First-principles data

* CrPSiO [Pmc21], spins up-down-up-down: optPBE-vdW calculated band-gap energy 0.00 eV
* Zn6GeO8 [Fm-3m], at 6 GPa: DFT (r2SCAN) calculated band-gap energy 0.00 eV
* TaIrCo4 [F-43m], -0.75% biaxial strain in the (001) plane: hybrid DFT (HSE06) calculated band-gap energy 0.00 eV
* TlPtF3 [Pm-3m]: r2SCAN+rVV10 calculated band-gap energy 0.00 eV
* Mn2CoGe [P4/mmm], -3% biaxial strain in the (001) plane: hybrid DFT (HSE06) (remark: doubtful: it relaxed to a cell whose proportions differ from the given one's by over 8%) calculated band-gap energy 0.00 eV
* VInSbF6 [P3], spins 120° spiral: DFT-LDA (remark: doubtful: it relaxed to a cell whose proportions differ from the given one's by over 8%) calculated band-gap energy 0.22 eV
* Sr2Cu3O5 [Cmmm]: hybrid DFT (HSE06) calculated band-gap energy 0.00 eV
* Ca4CoNi3Ga8 [Cm]: r2SCAN+rVV10 calculated band-gap energy 0.00 eV
* Sr4PBiS [I4mm]: DFT (PBEsol) calculated band-gap energy 0.46 eV
* W2MoAl7Co [Cm]: hybrid DFT (HSE06) calculated band-gap energy 0.00 eV
* Ce2Se2BrCl [P-4m2]: DFT-LDA calculated band-gap energy 0.00 eV
* nitrogen [P21], at 3 GPa: HSE06+D3 calculated band-gap energy 8.76 eV [expt.: N2 (Pa-3): optical gap = 8.5 eV (film, 6 K, VUV absorption)]
* dicobalt boride [I4/mcm], -1.2% biaxial strain in the (001) plane: PBEsol+DMFT calculated band-gap energy 0.00 eV [expt.: unstrained Co2B (I4/mcm): band gap = 0 eV (a metal, no gap)]
* In4AlP4As [R3m]: CAM-B3LYP (remark: doubtful: the k-mesh, or the interpolation on it, may be too coarse) calculated band-gap energy 4.58 eV
* Cd4HgSTe4 [Cm]: hybrid DFT (HSE06) calculated band-gap energy 1.09 eV
* HfAlNbN3 [P3m1]: hybrid DFT (HSE06) calculated band-gap energy 0.00 eV